We ran r2SCAN on In2NSb (P3m1) and found that its energy of formation is 0.1 eV/atom.
We ran MACE-MPA-0 (machine-learned potential) on body-centered cubic vanadium and found that its shear modulus (Hill average) is 20.27 GPa, its Young's modulus (Hill average) is 58.67 GPa, its elastic constant C11 is 270.5 GPa, its elastic constant C12 is 142.4 GPa and its elastic constant C44 is 6.92 GPa. In the lab, it shows a shear modulus of 46.9 GPa (polycrystal, 295 K, ultrasonic interferometry), a Young's modulus of 130 GPa (bcc), a C11 of 229 GPa (single crystal, 300 K), a C12 of 119 GPa (single crystal, 300 K) and a C44 of 43 GPa (single crystal, 300 K).